We ran DFT-LDA on rhombohedral GeS (R3m) and found that its calculated bandgap is 0.52 eV. In experiments on GeS (orthorhombic layered, Pnma), the band gap is 1.69 eV (80 K, optical absorption). When Zn4SSeTe2 (P3m1) is calculated with r²SCAN, the volume per atom is 24.8 Å3/atom. When mu-Mo6Co7 ((0001) in-plane biaxial strain of +1.6%) is calculated with WC, the density of electronic states g(E) within roughly 0.4 eV on either side of the Fermi level is 1.186 states/eV per atom, the spin polarisation in the vicinity of the Fermi level is -6.23 % and the largest local spin magnetic moment μ_spin is 1.117 μ_B. We ran PBE0 on rhombohedral ordered AlAs0.5Sb0.5 (R3m) and found that its calculated smallest valence-to-conduction band gap at the same k-point is 1.735 eV. When Mn3ZnC (Pm-3m) (spins alternating (111) planes) is calculated with GGA-PBE, the density of electronic states g(E) within roughly 0.4 eV on either side of the Fermi level is 0.892 states/eV per atom and the largest local spin magnetic moment μ_spin is 1.667 μ_B. When Mn3ZnC (Pm-3m) is measured, the ordered moment is 1.3 μB (powder, for Mn, 295 K, neutron diffraction). When monoclinic RbTaO3 (C2/m) (+3.6% uniaxial strain along [010], other dimensions held) is calculated with GGA-PBEsol, the average nearest-neighbor distance is 2.105 Å, the shortest center-to-vertex distance in the O coordination polyhedron is 1.824 Å and the largest O–ligand distance in the first coordination shell is 2.098 Å. When rhombohedral LiAlS2 (R-3m) is calculated with mBJ, the CBM effective mass is 0.54 m_e. We ran GGA-PBE on monoclinic Ti3MoSi3Ge (Pm) ((001) in-plane biaxial strain of -1.5%) and found that its unit-cell edge length a is 4.942 Å, its unit-cell edge length b is 3.575 Å, its unit-cell edge length c is 7.142 Å, its theoretical density is 5.542 g/cm^3, its average nearest-neighbor distance is 2.474 Å and its shortest center-to-vertex distance in the Mo coordination polyhedron is 2.550 Å. When trigonal B2AlAs3 (P3m1) is calculated with DFT-LDA, the volume per atom is 16.1 Å3/atom. We ran PET-MAD-S 1.6 (machine-learned potential) on hexagonal Zr4AlN3 (P63/mmc) (constrained to the Ti4AlN3 lattice) (remark: without LO-TO splitting) and found that its top zone-centre optical mode is 720 cm^-1. We ran GGA-PBE on InN and found that its volume per atom is 16.1 Å3/atom. When it is measured, the volume is 15.39 Å³/atom (diffraction). When In4P3As (Cm) (+1% biaxial strain in the (010) plane, other dimensions held) is calculated with PBE+D3(BJ), the calculated bandgap is 0.19 eV. We ran GFN1-xTB (tight binding) on trigonal CSi3 (P3m1) and found that its single-crystal elastic constant C44 is 50.82 GPa. When tetragonal ordered Hf0.5Zr0.5O2 (P-4m2) ((001) in-plane biaxial strain of -0.75%) is calculated with DFT-LDA, the unit-cell edge length a is 3.518 Å, the unit-cell edge length c is 5.112 Å, the theoretical density is 8.758 g/cm^3, the average nearest-neighbor distance is 2.056 Å, the shortest center-to-vertex distance in the Hf coordination polyhedron is 2.050 Å and the largest Hf–ligand distance in the first coordination shell is 2.299 Å. We ran r²SCAN on PbCdSe2 (R-3m) (at 1 GPa) and found that its unit-cell edge length a is 4.172 Å, its unit-cell edge length c is 20.45 Å, its theoretical density is 7.716 g/cm^3 and its average nearest-neighbor distance is 2.905 Å. When rhombohedral Sr2BN2I (R-3m) is calculated with GGA-PBEsol, the single-crystal elastic constant C33 is 72.74 GPa, the single-crystal elastic constant C44 is 10.36 GPa, the Poisson's ratio (Voigt–Reuss–Hill average) is 0.344, the isotropic aggregate VP is 4.052 km/s, the aggregate shear-wave velocity VS is 1.979 km/s and the Debye temperature derived from elastic moduli is 233.5 K. When HgPbO3 (R32) (+2% biaxial strain in the (0001) plane, other dimensions held) is calculated with GGA-PBE, the elastic strain energy is 9.235 meV atom⁻¹ and the mean in-plane stress (negative in compression) is 4.980 GPa. When NaCuH2S2 (Pccm) is calculated with HSE03, the calculated bandgap is 2.80 eV. When orthorhombic CoPd (Cmmm) (+2% strain along the [001] axis, no transverse cell relaxation) is calculated with MACE-MPA-0 (machine-learned potential), the elastic strain energy is 3.710 meV atom⁻¹ and the uniaxial tensile stress (negative in compression) is 4.333 GPa. We ran rev-vdW-DF2 on monoclinic ordered Al0.5Ga1.5NSb (Cm) and found that its E_f is -0.09 eV/atom. We ran non-SCC DFTB (tight binding) on tetragonal C (P43212) and found that its calculated smallest valence-to-conduction band gap at the same k-point is 7.947 eV. In experiments on C (diamond, Fd-3m), the smallest direct gap is 7.3 eV (Γ25'v to Γ15c). When CSi2O6 (C2) is calculated with DFT-LDA, the calculated smallest valence-to-conduction band gap at the same k-point is 6.349 eV. When hexagonal Co3Pd (P-6m2) is calculated with GGA-PBE, the density of electronic states g(E) within roughly 0.2 eV on either side of the Fermi level is 1.030 states/eV per atom, the average Fermi velocity is 2.877 10⁵ m/s, the spin polarisation in the vicinity of the Fermi level is -70.26 %, the largest local spin magnetic moment μ_spin is 1.798 μ_B, the polarization-averaged intraband plasma energy is 5.823 eV and the in-plane Drude plasma frequency is 6.062 eV. We ran DFT-LDA on monoclinic PdTaNbSe6 (Cm) ((001) in-plane biaxial strain of -0.75%) and found that its density of electronic states g(E) within roughly 0.2 eV on either side of the Fermi level is 0.179 states/eV per atom.